Formula  Symmetry  Case  Functional  Remark  Result  measured
Ag5Si  Amm2  +3% uniaxial strain along [100]  PET-MAD-S 1.6 (machine-learned potential)  -  average volume per atom 17.1 Å³ per atom  -
Mn5B6  Cmmm  spins ferromagnetic  DFT (LDA)  -  computed energy gap 0.00 eV  -
intermetallic V5CrRu4  P4/mmm  -  MACE-MPA-0 (machine-learned potential)  -  formation energy per atom -0.25 eV/atom  -
Ca3WO6  P21/c  +2.4% uniaxial strain along [100], other dimensions held  DFT-r2SCAN  -  onset of the high-absorption region (α ≥ 10/μm) 4.013 eV; optical reflectance for 589 nm light 13.91 %; index of refraction n for 589 nm light 2.189; extinction coefficient κ (λ = 589 nm) 0.000; index of refraction n for 193 nm light 1.614; extinction coefficient κ (λ = 193 nm) 0.515  -
barium tin oxide (Ba6SnO8)  Fm-3m  -1.5% (001) biaxial strain  PET-MAD-S 1.6 (machine-learned potential)  -  strain energy 4.657 meV per atom; half-trace of the in-plane stress tensor (compression negative) -2.463 GPa  -
intermetallic Au2CuAl4  C2/m  at 1 GPa  WC  -  DOS within ~0.2 eV of E_F 0.286 states/eV per atom  -
Ba5N2SSe  Cm  -  DFT-HSE06  doubtful  CBM effective mass 0.54 m₀  -
intermetallic Ir2NiCuAl4  Amm2  -  r²SCAN+rVV10  -  formation energy per atom -0.73 eV/atom  -
niobium selenide (Nb2Se3)  P21/m  -  DFT-HSE06  -  average volume per atom 20.1 Å³ per atom  volume = 20.02 Å³/atom (diffraction)
lanthanum silver oxide (LaAgO3)  Pm-3m  -  r²SCAN+rVV10  -  DOS within ~0.2 eV of E_F 0.167 states/eV per atom  -
GeS2  P42/nmc  at 2 GPa  r²SCAN+D3(BJ)  -  average volume per atom 20.9 Å³ per atom  GeS2 (I-42d) at ambient pressure: volume = 22.88 Å³/atom (diffraction)
hafnium gallium carbide (Hf2GaC)  R3m  -  DFT-HSE06  -  incompressibility 145 GPa  -
O2SSbZr4  P-6m2  -  vdW-DF  -  average volume per atom 17.2 Å³ per atom  -
Pb5CdSe3Te3  P3m1  -  MACE-MPA-0 (machine-learned potential)  -  second-order elastic constant C44 19.51 GPa; VRH Poisson's ratio 0.342; longitudinal wave velocity of the polycrystalline aggregate 2.807 km/s; v_t (polycrystal) 1.376 km/s; Debye temperature derived from elastic moduli 145.6 K  -
ordered Ba2.5Sr0.5Ti2O7  Amm2  at 1.5 GPa  DFT-r2SCAN  -  lattice constant a 5.628 Å; lattice parameter b 5.628 Å; lattice constant c 21.08 Å; ρ_calc 5.916 g/cm3; average distance from each atom to its closest neighbor 2.157 Å; shortest Ba–neighbor distance in the first coordination shell 2.662 Å  -
C14H24Pb2  C2/m  -  HSE06+D3  -  ρ_calc 2.265 g/cm3; average distance from each atom to its closest neighbor 1.148 Å; lattice constant a 14.62 Å; lattice parameter b 11.00 Å; lattice constant c 5.818 Å; interaxial angle β in the conventional cell 108.1 deg  -
indium gallium scandium phosphide (In4GaScP6)  Pmm2  -  PET-OMAD-S (machine-learned potential)  -  polycrystalline shear modulus in the Voigt-Reuss-Hill approximation 24.02 GPa; VRH-averaged elastic modulus E 64.35 GPa; VRH Poisson's ratio 0.339; longitudinal wave velocity of the polycrystalline aggregate 4.799 km/s; v_t (polycrystal) 2.366 km/s; Debye temperature derived from elastic moduli 272.3 K  -
Rb2PtC6N6  P-31m  -  DFT-PBEsol  -  Debye temperature derived from elastic moduli 165.6 K  -
intermetallic TiMo15  Pm-3m  -  DFT-PBEsol  doubtful  DOS within ~0.4 eV of E_F 0.528 states/eV per atom  -
O4PRb2Tl  Imm2  -  SCAN  -  formation energy per atom -2.18 eV/atom  -
Cu2SiTe3  Cm  ordered Cm structure  DFT-r2SCAN  -  DOS within ~0.4 eV of E_F 0.314 states/eV per atom; ΔE relative to the Cc configuration 73.40 meV per atom  -
intermetallic SrCaIrRh3  R3m  +3% (11-20) biaxial strain  vdW-DF3-opt2  -  DOS within ~0.2 eV of E_F 1.132 states/eV per atom  -
CsCl-type RuV  -  -  mBEEF  -  average volume per atom 13.2 Å³ per atom  volume = 13.50 Å³/atom (diffraction)
intermetallic CoPdNi  Imm2  +0.8% (001) biaxial strain  DFT-PBEsol  -  computed energy gap 0.00 eV  -